Q: What does r2SCAN, for the best-conducting or the mean polarisation give for LiAl$_{3}$ [I4/mmm]?
A: The energy ħω_pl of the lowest plasma resonance (highest-conductivity or mean polarisation) is 14.82 eV.

Q: What does PBEsol give for rock-salt PbTe [Fm-3m] (remark: without LO-TO splitting)?
A: The highest phonon wavenumber at q = 0 (without LO–TO splitting) is 45 cm-1.
Experimentally, it has a highest zone-centre phonon of 18 cm⁻¹ (rock salt, 5 K, optical spectroscopy).

Task: estimate the r2SCAN result for SrGa$_{2}$O$_{4}$ (strontium gallate) [P2$_{1}$].
Answer: E$_{form}$ -2.5 eV atom⁻¹

Task: estimate the r2SCAN result for RbCaBr$_{3}$ (rubidium calcium tribromide) [Pnma].
Answer: ion-clamped dielectric constant (r²SCAN) 2.82